Task: estimate the r2SCAN result for orthorhombic Ti₂NbCo₆Ga₃ in Immm.
Answer: volume 12.4 Å³/atom

Task: estimate the LDA result for Zn5SeTe4 in I-4.
Answer: volume 25.9 Å³/atom

Task: estimate the HSE06 result for rhombohedral Zr₂WTi₃ in R3̄m.
Answer: volume 18.9 Å³/atom

Q: What does LDA give for Hg3ZnTe4 in Amm2 (at 2 GPa)?
A: The volume is 31.0 Å³/atom.

Q: What does PBEsol0+SOC give for monoclinic ordered Na₂ZrSe₁.₅S₁.₅ in Cm?
A: The volume is 23.0 Å³/atom.

Task: estimate the PET-OMAD-S (machine-learned potential) result for RbVCl6 in R-3.
Answer: volume 25.1 Å³/atom

Task: estimate the HSE06 result for HfMnPdRh in F-43m.
Answer: volume 16.4 Å³/atom

Q: What does LDA give for cubic silver tetracyanoborate in P4̄3m (+0.75% uniaxial strain along [111])?
A: The volume is 17.7 Å³/atom.

When KAuS (Cmcm) is measured, the volume is 26.89 Å³/atom (diffraction).
Q: What does PET-OMAD-S (machine-learned potential) give for orthorhombic KAuS in Cmcm?
A: The volume is 26.9 Å³/atom.

Q: What does r2SCAN give for YSc2In2N5 in Cm (+1.5% biaxial strain in the (001) plane)?
A: The volume is 12.8 Å³/atom.

Task: estimate the r2SCAN result for RbNaTeI6 in P312.
Answer: volume 48.4 Å³/atom

Task: estimate the rVV10 result for HfZr3F8 in R3m.
Answer: volume 14.0 Å³/atom

Q: What does rev-vdW-DF2 give for trigonal In₂AlNAs₂ in P3m1?
A: The volume is 22.2 Å³/atom.

Task: estimate the r2SCAN result for cubic MnRuNiAl in F4̄3m.
Answer: volume 12.7 Å³/atom

Q: What does r²SCAN+D3(BJ) give for rhombohedral ordered ZnS₀.₄Se₀.₄Te₀.₂ in R3m (+3% biaxial strain in the (10-10) plane)?
A: The volume is 23.0 Å³/atom.

Q: What does SevenNet-l3i5 (machine-learned potential) give for hexagonal La₃Al₄Ge₂ in P6̄2m?
A: The volume is 23.3 Å³/atom.

Q: What does r2SCAN give for tetragonal GaAl₄N₂As₃ in I4̄m2?
A: The volume is 16.8 Å³/atom.

Task: estimate the LDA result for chalcopyrite ZnGeSb₂.
Answer: volume 27.3 Å³/atom

Q: What does PBEsol+U give for MgBe2ZnS4 in P-42m?
A: The volume is 17.1 Å³/atom.

Task: estimate the LDA result for rhombohedral SnIn₂S₂Te₂ in R3m.
Answer: volume 25.6 Å³/atom

Task: estimate the MACE-MPA-0 (machine-learned potential) result for trigonal TiMo₂Si₂C₅ in P3m1.
Answer: volume 12.0 Å³/atom

Q: What does MACE-MPA-0 (machine-learned potential) give for trigonal ordered Ga₀.₂₅Al₀.₇₅P₀.₇₅Sb₀.₂₅ in P3m1?
A: The volume is 22.8 Å³/atom.

Task: estimate the r2SCAN result for L12 NiPt₃.
Answer: volume 14.3 Å³/atom

Task: estimate the vdW-DF-cx result for cubic ordered Mg₀.₇₅Hg₀.₂₅S in P4̄3m.
Answer: volume 23.9 Å³/atom